Q: What does PBEsol give for Pt$_{3}$W in I4/mmm?
A: The computed band gap is 0.00 eV.

Q: What does r2SCAN give for neutral V$_{\mathrm{Ga}}$ (site 6 of 7) in Ga$_{7}$InAs$_{8}$ in P1 (relative to the pure elements, supercell of 32 atoms) (remark: doubtful: it includes the strain energy of another functional's geometry)?
A: The formation energy is 3.59 eV.

Q: What does PBE give for Al$_{\mathrm{Fe}}$ in iron (Fe) in I4/mmm (1 out of 32)?
A: The lattice constant a is 2.425 Å, the lattice constant c is 3.695 Å, the mean distance from the doped site to its 12 nearest neighbours is 2.538 Å and the change in volume per atom is 1.039 %.

Q: What does PBEsol give for Li2TaNbO6 in R-3?
A: The computed widest gap near the Fermi level is 2.732 eV and the computed gap between filled and empty levels is 2.732 eV.

Q: What does LAK give for ZrHfGe$_{2}$O$_{8}$ in I$\bar{4}$?
A: The computed band gap is 4.96 eV.

Q: What does PBEsol give for the (001) facet of MoHfN$_{2}$O$_{2}$ in C2/m (13.0 Å thick film)?
A: The electron affinity is 5.74 eV.

Task: estimate the HSEsol result for the (110) surface of zinc-blende InP in F-43m (6.3 Å film).
Answer: electron affinity 4.38 eV
When it is measured, the electron affinity is 4.38 eV (single crystal, (110) face, photoelectric threshold minus gap).

Task: estimate the PBE+D3 result for Sb$_{2}$STe$_{2}$ in R3m (remark: doubtful: it includes the strain energy of another functional's geometry).
Answer: formation energy -0.16 eV per atom

Q: What does PBE+D3(BJ) give for a neutral S-on-Mo antisite (site 2 of 2) in TaWMo2S8 in Pmm2 (24-atom cell)?
A: The density of states within about 0.4 eV of the Fermi level is 0.369 states/eV per atom.

Task: estimate the PBEsol result for the (111) surface of Ni3Ga in Pm-3m (6.1 Å film).
Answer: surface energy 1.92 J/m²

Task: estimate the PET-OMat-S (machine-learned potential) result for Bi$_{\mathrm{S}}$ in 3R-tantalum carbosulfide (1 out of 14) (remark: doubtful: it includes the strain energy of another functional's geometry).
Answer: substitution energy 2.00 eV

Q: What does LDA give for the (10$\bar{1}$0) facet of rubidium hexafluorostannate (Rb$_{2}$SnF$_{6}$) in P$\bar{3}$m1 (16.1 Å thick film)?
A: The computed band gap is 4.89 eV.

Q: What does SevenNet-l3i5+D3(BJ) (machine-learned potential) give for PtSnS$_{2}$Se$_{2}$ in Pm?
A: The formation energy is -0.43 eV per atom.

Task: estimate the PBEsol result for the (100) facet of CrNbC in P4/nmm (6.2 Å thick film).
Answer: surface energy 3.50 J/m²

Q: What does r2SCAN give for MnP-type palladium monosilicide?
A: The volume is 14.8 Å³ per atom.
Experimentally, PdSi (Pnma) has a volume of 14.51 Å³/atom (diffraction).

Task: estimate the optB88-vdW result for TaMoS4 in P-6m2.
Answer: density of states within about 0.4 eV of the Fermi level 0.334 states/eV per atom

Q: What does PET-OMat-S (machine-learned potential) give for the (11-20) surface of CdSnSb2 in R3m (7.1 Å film)?
A: The surface energy is 0.32 J/m².

Task: estimate the BLYP result for a (0001)-cut slab of aluminum (Al) (approx. thickness 7 Å, Ag instead of the outermost Al).
Answer: work function 4.35 eV

Q: What does MACE-MPA-0 (machine-learned potential) give for Mg6Al2ScGaO12 in Pm?
A: The volume is 11.6 Å³ per atom.

Q: What does PBEsol give for the (11$\bar{2}$0) facet of TiTl$_{2}$F$_{6}$ in P$\bar{3}$m1 (8.8 Å thick film)?
A: The surface energy is 0.16 J/m².

Q: What does r2SCAN give for ThRh2Si2 in I4/mmm?
A: The density of states within about 0.4 eV of the Fermi level is 0.496 states/eV per atom.

Q: What does PBEsol give for the (010) facet of Mo$_{2}$W in Fmmm (4.4 Å thick film)?
A: The work function is 4.56 eV.

Q: What does LDA give for a two-dimensional crystal of tungsten disulfide (WS$_{2}$)?
A: The electron affinity is 4.13 eV.

Q: What does PBEsol give for Mo substituting for V in AlVSe4 in I-4 (1 in 5) (remark: doubtful: the moment doesn't fit the electron count, so bands are partly filled on this k-mesh)?
A: The net spin moment of the cell is 0.704 μB and the largest spin moment on one atom is 0.373 μB.

Q: What does MACE-MPA-0 (machine-learned potential) give for Ti$_{2}$ZrHfO$_{8}$ in C222?
A: The formation energy is -3.39 eV per atom.

Q: What does r2SCAN give for the (110) facet of indium nitride (InN) in F$\bar{4}$3m (3.5 Å thick film)?
A: The surface energy is 1.29 J/m².

Task: estimate the PBE0@PBE result for the (10-10) surface of wurtzite CdS in P63mc (7.3 Å film).
Answer: computed smallest direct gap 3.209 eV
As measured, bulk CdS (P63mc) has a band gap of 2.5 eV.

Q: What does vdW-DF2 give for the (11$\bar{2}$0) facet of NiPdCo in P3m1 (3.9 Å thick film)?
A: The work function is 4.55 eV.

Q: What does PBEsol give for ZrGa2-type Al$_{2}$Ti (remark: doubtful: it includes the strain energy of another functional's geometry)?
A: The formation energy is -0.43 eV per atom.

Task: estimate the PBEsol result for Ga4AlN3P2 in Cm.
Answer: lattice constant a 5.917 Å, lattice constant b 3.416 Å and lattice constant c 14.33 Å

Q: What does PBEsol give for AlGa$_{3}$P$_{4}$ in P3m1?
A: The lattice constant a is 3.838 Å and the lattice constant c is 12.64 Å.

Task: estimate the r2SCAN result for Cd$_{\mathrm{Cu}}$ (6-fold site) in Cu$_{8}$Ca$_{3}$ in Im$\bar{3}$m (6.25% Cd doping).
Answer: lattice constant a 9.146 Å, mean distance from the doped site to its 6 nearest neighbours 2.612 Å and change in volume per atom 3.690 %